Calculated properties

compound & symmetry & system & functional & remark & result & observed \\
\hline
K3TaSeTe3 & R3m & +0.8% uniaxial strain along [1-100] & DFT-HSE06 & without LO-TO splitting & top zone-centre optical mode 285 1/cm & - \\
tetragonal platinous sulfide & - & -0.5% uniaxial strain along [100] & DFT-r2SCAN & - & lowest zone-center optical phonon frequency (negative if imaginary) 108.7 1/cm & - \\
CaAg2Ge2 & I4/mmm & - & LAK & - & V/N 21.7 A^3/atom & volume 20.49 Å³/atom (diffraction) \\
tetragonal Ag4TeSe & #99 & - & MACE-MPA-0 (machine-learned potential) & - & elastic constant C44 2.54 GPa; Poisson's ratio (Hill) 0.286 & - \\
monoclinic NiCu2Sn4 & #12 & +2% uniaxial strain along [001] & DFT-PBEsol & - & V/N 18.7 A^3/atom & - \\
Mg3CdO4 & P-6m2 & - & DFT-r2SCAN & - & V/N 12.4 A^3/atom & - \\
hexagonal BaRh & #194 & - & DFT-PBEsol & - & elastic Debye temperature θ_D 167.8 K & - \\
HP-clinoenstatite magnesium metasilicate & - & at 2 GPa & DFT-PBEsol & - & theoretical VBM–CBM gap 4.65 eV & MgSiO3 (enstatite, Pbca) at ambient pressure: band gap 8.8 eV (300 K, normal-incidence specular reflectance) \\
Mo2AuC & R-3m & on the lattice of Nb2AuC & SOGGA & - & near-Fermi-level density of states (DOS, window half-width ≈ 0.2 eV) 0.688 states/eV per atom; average Fermi velocity 3.845 10⁵ m/s & - \\
tetragonal Sc2Au4ZnGa & #123 & - & MACE-MPA-0 (machine-learned potential) & - & V/N 18.1 A^3/atom & - \\
orthorhombic Pt2Si (diplatinum silicide) & #71 & - & DFT-PBEsol & - & formation energy from the elements -0.50 eV/atom & Pt2Si (I4/mmm): formation enthalpy -0.64 eV/atom (298.15 K, calorimetry) \\
trigonal FrLi3S2 & #164 & +1% biaxial strain in the (10-10) plane & DFT-r2SCAN & - & lattice parameter c 6.639 angstrom; density 2.502 g/cc; nearest-neighbor distance averaged over all atoms 2.507 angstrom; d_min(S–first shell) 2.229 angstrom; longest S–neighbour distance in the first coordination sphere 2.230 angstrom & - \\
rhombohedral Ga3Al4P6Sb & #160 & - & DFT-PBEsol & - & formation energy from the elements -0.42 eV/atom & - \\
monoclinic Ca5B3O9F & #8 & +0.75% uniaxial strain along [010] & DFT-PBEsol & - & lowest zone-center optical phonon frequency (negative if imaginary) 39.63 1/cm; mean high-frequency relative permittivity 2.985; directionally averaged long-wavelength refractive index 1.728 & - \\
rhombohedral GeSc2STe3 & #160 & +1% biaxial strain in the (0001) plane, other dimensions held & r²SCAN+rVV10 & - & lowest zone-center optical phonon frequency (negative if imaginary) 34.21 1/cm & - \\
tetragonal BeMg3Se4 & #121 & - & vdW-DF3-opt2 & - & theoretical VBM–CBM gap 2.66 eV & - \\
BaLaPt2Bi2 & P-3m1 & on the lattice of BaLaNi2Bi2 & SevenNet-0 (machine-learned potential) & without LO-TO splitting & top zone-centre optical mode 146 1/cm & - \\
monoclinic Nb4VCrC2N4 & #8 & - & r²SCAN-L & - & near-Fermi-level density of states (DOS, window half-width ≈ 0.4 eV) 0.399 states/eV per atom & - \\
TiVAl6 & P4/mmm & - & DFT-PBEsol & - & e-ph resistivity at 300 K (I ∥ ab) 17.90 μΩ cm; ρ_ph(300 K) along c 24.57 μΩ cm; electron-phonon coupling constant λ 0.104; 300 K electron mean free path 14.68 nm & - \\
monoclinic MgCdSe2 & #8 & - & SCAN & - & theoretical VBM–CBM gap 1.96 eV & - \\
hexagonal LaAuSn & #186 & -1% biaxial strain in the (0001) plane & DFT-r2SCAN & without LO-TO splitting & top zone-centre optical mode 160 1/cm & - \\
tetragonal Sr2SiO4 (distrontium silicate) & #139 & - & DFT-PBEsol & without LO-TO splitting & top zone-centre optical mode 611 1/cm & - \\
trigonal Sn2HfS3Se3 & #156 & - & r²SCAN+D3(BJ) & - & lowest zone-center optical phonon frequency (negative if imaginary) 18.13 1/cm & - \\
rhombohedral Ag3Au3O4 & #166 & - & DFT-r2SCAN & - & lowest zone-center optical phonon frequency (negative if imaginary) 55.14 1/cm & - \\
trigonal ZnGa2GeO6 & #164 & - & PET-MAD-S 1.6+D3(BJ) (machine-learned potential) & - & isotropic shear modulus μ (Hill approximation) 48.59 GPa; Hill-averaged Young's modulus 123.1 GPa; elastic constant C11 283.7 GPa; elastic constant C12 128.9 GPa; elastic constant C13 32.47 GPa; elastic constant C33 68.33 GPa & - \\
delafossite YCuO2 & R-3m & - & DFT-PBEsol & - & ε_s 11.1 & - \\
hexagonal MgTi4SnC2 & #187 & - & DFT-PBEsol & - & intrinsic resistivity at 300 K 18.1 μΩ cm & - \\
MgPbS2 & P63mc & - & DFT (LDA) & - & formation energy from the elements -0.95 eV/atom & - \\
monoclinic HfPtSe2Te2 & #6 & - & DFT (LDA) & - & near-Fermi-level density of states (DOS, window half-width ≈ 0.2 eV) 0.238 states/eV per atom & - \\
orthorhombic tridymite (silicon(IV) oxide) & #20 & -1% uniaxial strain along [001] & DFT-PBEsol & - & strain energy per atom 0.196 meV per atom; stress along the uniaxial loading direction (positive for tension) -0.422 GPa & - \\
monoclinic hafnium(IV) oxide & - & -1.2% uniaxial strain along [100] & DFT-PBEsol & - & strain energy per atom 1.271 meV per atom; stress along the uniaxial loading direction (positive for tension) -2.744 GPa & - \\
rhombohedral CrFeF6 & #148 & - & DFT-PBEsol & not the ground state & magnetic moment per atom 0.98 μB per atom & - \\